Calculations on monoclinic Al5Te6 in #12 with HSE12s yield a cell volume per atom of 26 Å³ per atom.

Calculations on orthorhombic ZrCoNi in #63 with optB88-vdW yield a cell volume per atom of 14 Å³ per atom.

Calculations on ZnGaAsS in R3m (+0.8% biaxial strain in the (0001) plane) with r2SCAN meta-GGA yield a cell volume per atom of 22 Å³ per atom.

As measured, CoPt (P4/mmm) has a volume of 13.34 Å³/atom (diffraction). With DFT (PBEsol), we obtain for L10 CoPt in #123 a cell volume per atom of 13 Å³ per atom.

Calculations on orthorhombic Zr3NiO in #63 (-1% uniaxial strain along [100]) with r2SCAN meta-GGA yield a cell volume per atom of 16 Å³ per atom.

Calculations on Ge3Si4C3 in Cm (at 16 GPa) with PET-OMAD-S (machine-learned potential) yield a cell volume per atom of 13 Å³ per atom.

With r2SCAN meta-GGA, we obtain for CrNbZn4 in F-43m a cell volume per atom of 15 Å³ per atom.

With vdW-DF3-opt2, we obtain for monoclinic ordered ZnS0.75Te0.25 in #6 a cell volume per atom of 22 Å³ per atom.

Calculations on Pd4Cd3Al in I4/mmm with DFT-LDA yield a cell volume per atom of 15 Å³ per atom.

With PET-OMat-S (machine-learned potential), we obtain for monoclinic TiMo4Al in #12 (-1.5% uniaxial strain along [001]) a cell volume per atom of 16 Å³ per atom.

Calculations on Rb3Cs3Cd6AsP5 in P31m (-1.5% uniaxial strain along [1-100]) with DFT (PBEsol) yield a cell volume per atom of 31 Å³ per atom.

Calculations on HfZr5GaSb2 in Amm2 with r2SCAN meta-GGA yield a cell volume per atom of 22 Å³ per atom.

With PET-OMat-S (machine-learned potential), we obtain for rhombohedral Sc4AgNi2Cd in #166 a cell volume per atom of 19 Å³ per atom.

Calculations on trigonal RbNiO6I in #149 with DFT (PBEsol) yield a cell volume per atom of 15 Å³ per atom.

Calculations on tetragonal IrGa4Al in #140 with PET-MAD-S 1.6 (machine-learned potential) yield a cell volume per atom of 17 Å³ per atom.

With PET-OMat-S (machine-learned potential), we obtain for Nb2P3 in C2/m a cell volume per atom of 18 Å³ per atom.